Computed values

[PBEsol] Co3Fe [Pm-3m, No. 221]: lattice constant a = 3.483 angstrom
[GFN1-xTB (tight binding)] HfZrTi2S8 [P2]: mean atomic volume = 19.8 Å³ per atom
[SevenNet-l3i5+D3(BJ) (machine-learned potential)] Al2InGaO6 [R3, No. 146]: Voigt–Reuss–Hill shear modulus = 103.7 GPa, Young's modulus E in the Hill approximation = 265.3 GPa, frequency of the highest optical mode at Γ in the computed cell = 698.9 1/cm, mixing energy relative to AlGaO3 and AlInO3 in the R3c structure = 16.11 meV/atom, Poisson's ratio from the Hill-averaged bulk and shear moduli = 0.279, speed of sound (longitudinal, polycrystalline) = 7.734 km/s
[LDA] r-BN, sheet, 1 layer: calculated Eg^dir = 4.537 eV; vs experiment: BN (hexagonal (layered), P63/mmc): smallest direct gap 6.42 eV (film, 300 K, photocurrent excitation spectroscopy)
[MACE-MPA-0 (machine-learned potential)] CoPtCu6 [P4/mmm, No. 123], Cu_{Pt}× center, 32-atom cell, from the pure elements: defect formation energy = 0.52 eV
[r2SCAN] α-Sn [Fd-3m], (110) surface, 7.1 Å film, hydrogen-capped: surface energy γ relative to the bulk crystal and gas-phase H2 = 0.489 J m⁻²
[PBEsol] Si9C [Imm2, No. 44], (100) surface, 3.7 Å film: γ_surf = 1.11 J m⁻²
[r2SCAN] AuCuSn8 [C222, No. 21], (100) surface, 13.3 Å film (remark: doubtful): average DOS within approximately ±0.2 eV of the Fermi level = 0.430 states/eV per atom
[PBEsol] CoAl [R-3m, No. 166], (11-20) surface, 9.4 Å film: ⟨dNN⟩ = 2.427 angstrom, film thickness t from the outermost nuclear positions = 8.233 angstrom, minimum interatomic distance = 2.328 angstrom
[optB88-vdW] Ti2CN [P-3m1], (11-20) surface, 9.0 Å film: calculated band gap = 0.00 eV
[r2SCAN] Ni2Si [Fm-3m, No. 225] (remark: doubtful): average DOS within approximately ±0.4 eV of the Fermi level = 0.513 states/eV per atom
[LDA] ordered Zr0.5Ti0.5Si [Pmc21, No. 26], (010) surface, 10.3 Å film (remark: doubtful: it includes the strain energy of another functional's geometry): γ_surf = 2.75 J m⁻²
[PBE] CuO [P42/mmc, No. 131]: average DOS within approximately ±0.2 eV of the Fermi level = 0.543 states/eV per atom, average electron speed at the Fermi level = 3.040 10⁵ m/s
[PBEsol] MgCdS2 [P3m1], (11-20) surface, 4.1 Å film: electron affinity χ = 3.54 eV
[SevenNet-0 (machine-learned potential)] HgTiN2 [P3m1] (remark: without LO-TO splitting): highest-frequency Γ mode without LO–TO splitting = 887 1/cm
[HSE06@PBE] β-NaS, (11-20) surface, 11.3 Å film: E_vac − E_VBM = 4.84 eV
[LDA] WSSe [Cm, No. 8], sheet, 2 layers (remark: doubtful): E_vac − E_VBM = 5.57 eV
[PBE] MgZn3O4 [Pm-3m], neutral Zn vacancy, 32-atom cell (remark: doubtful: the moment doesn't fit the electron count, so bands are partly filled on this k-mesh): net spin magnetic moment per cell = 1.898 μB, largest single-site spin moment (m_max) = 0.141 μB
[PET-OMAD-S (machine-learned potential)] Li2GaPTe [P4/mmm, No. 123], (110) surface, 7.6 Å film: γ_surf = 0.36 J m⁻²
[PET-OMAD-S (machine-learned potential)] TiTaGe2Si2 [C2, No. 5]: bulk modulus = 149 GPa
[PBEsol] zircon-type LuVO4 [I41/amd], (110) surface, 9.9 Å film: γ_surf = 0.87 J m⁻²
[PBE+D3(BJ)] PbCdTe2 [R3m, No. 160], sheet, 1 layer: cleaving energy = 0.34 J m⁻²
[PET-OMat-S (machine-learned potential)] ordered Ga0.5Al0.5N [Pmn21, No. 31], (100) surface, 7.9 Å film: γ_surf = 1.96 J m⁻²
[PBEsol] ZnAl2O4 spinel [Fd-3m], Ge substituting for Al, 1 in 8: substitutional energy = 5.68 eV